RuIrSi2 in P4/mmm was studied in GGA-PBEsol (remark: without LO-TO splitting), where its highest-frequency Γ mode without LO–TO splitting equals 420 cm-1.
ordered Mg0.5Zn0.5Se in R3m was studied in WC, where its calculated Eg^dir equals 1.527 eV.
Within GGA-PBEsol, RuCu2Al in F-43m (remark: without LO-TO splitting) is found to have a highest-frequency Γ mode without LO–TO splitting of 315 cm-1.
Within r2SCAN meta-GGA, Al2GaN3 in I4/mmm (using the Sc2GaN3 cell parameters) (remark: doubtful) is found to have an electron effective mass m* of 0.38 m₀.
Within DFT-LDA, RhPt in P4/mmm (remark: doubtful: it includes the strain energy of another functional's geometry) is found to have a ΔE_mix vs. Fm-3m Pt and Fm-3m Rh of -15.75 meV atom⁻¹.
Within GGA-PBE, HfScN2 in P4/mmm ((1,1) superlattice) is found to have a DOS near EF (about ±0.4 eV) of 0.213 states/eV per atom.
Within GGA-PBEsol, Al2AsSb in P-4m2 (at 4 GPa) is found to have an a of 4.111 Å, a cell length c of 5.813 Å, a volumetric mass density of 4.238 g/cm3, an average nearest-neighbor distance of 2.485 Å, a shortest Al–neighbor distance in the first coordination shell of 2.451 Å and a distance from Al to its farthest first-shell neighbor of 2.587 Å.
rock-salt NaF in Fm-3m (at 1.5 GPa) was studied in GGA-PBEsol, where its volume equals 12.1 Å^3/atom. When NaF (Fm-3m) at ambient pressure is measured, the volume is 12.44 Å³/atom (303 K, diffraction).